Computed values

According to PET-MAD-S 1.6 (machine-learned potential), Ga4Al2Sb5As (C222) has an average volume per atom of 22.7 Å3/atom.
At the PET-OMAD-S (machine-learned potential) level, Cu3Au-type HfIr3 shows an average volume per atom of 15.1 Å3/atom. As measured, HfIr3 (Pm-3m) has a volume of 15.23 Å³/atom (diffraction).
According to PBEsol, ScCuS2 (P3m1) has an average volume per atom of 17.5 Å3/atom. Measurements on ScCuS2 (P3m1) find a volume of 18.40 Å³/atom (diffraction).
According to r²SCAN, Ta2HfNbC2 (P-1) has an average volume per atom of 14.4 Å3/atom.
According to PET-OMAD-S (machine-learned potential), MoWGe4 (Cmmm) has an average volume per atom of 14.8 Å3/atom.
At the r²SCAN level, CsNaLiTaS4 (I-4) (at a pressure of 2 GPa) shows an average volume per atom of 26.0 Å3/atom.
At the LDA level, In2GaAl2As5 (I-4m2) shows an average volume per atom of 24.3 Å3/atom.
At the r²SCAN-L level, TaPt5 (Cmmm) shows an average volume per atom of 15.9 Å3/atom.
At the PBEsol level, CuSnSb2 (Cmmm) shows an average volume per atom of 23.6 Å3/atom.
According to LDA, Mg2CdZn3S6 (P3m1) has an average volume per atom of 16.8 Å3/atom.
At the r²SCAN level, Ga4P3Sb (I-42m) shows an average volume per atom of 22.1 Å3/atom.
According to PET-OMAD-S (machine-learned potential), beta1-Cu3Al (Fm-3m) has an average volume per atom of 12.0 Å3/atom.
At the PBEsol level, AlSc2In3N6 (P3m1) shows an average volume per atom of 11.4 Å3/atom.
At the LDA level, CsRbH2I4 (I422) shows an average volume per atom of 35.7 Å3/atom.
At the HSEsol level, MgHg2ZnSe4 (P-42m) shows an average volume per atom of 26.1 Å3/atom.
According to HSEsol+SOC, CuAuTe2 (P3m1) has an average volume per atom of 26.1 Å3/atom.
At the r²SCAN level, KAu2PSe4 (I222) (at a pressure of 3 GPa) shows an average volume per atom of 25.2 Å3/atom.
At the r²SCAN+D3(BJ) level, BaMnSi (P4/nmm) shows an average volume per atom of 29.8 Å3/atom.
At the mBEEF level, Y2Fe2CSi2 (C2/m) shows an average volume per atom of 15.2 Å3/atom.
According to MACE-MPA-0+D3(BJ) (machine-learned potential), KRbZnSe2 (Ima2) has an average volume per atom of 30.0 Å3/atom.
According to r²SCAN-L, MgHgS2 (C2/m) has an average volume per atom of 22.1 Å3/atom.
According to PET-MAD-S 1.6 (machine-learned potential), SrBaF4 (R-3m) has an average volume per atom of 18.0 Å3/atom.
According to PET-OMAD-S (machine-learned potential), Zr2AlC MAX phase has an average volume per atom of 16.9 Å3/atom.
According to r²SCAN+SOC, Zr2PdCu3Al2 (P3m1) has an average volume per atom of 15.8 Å3/atom.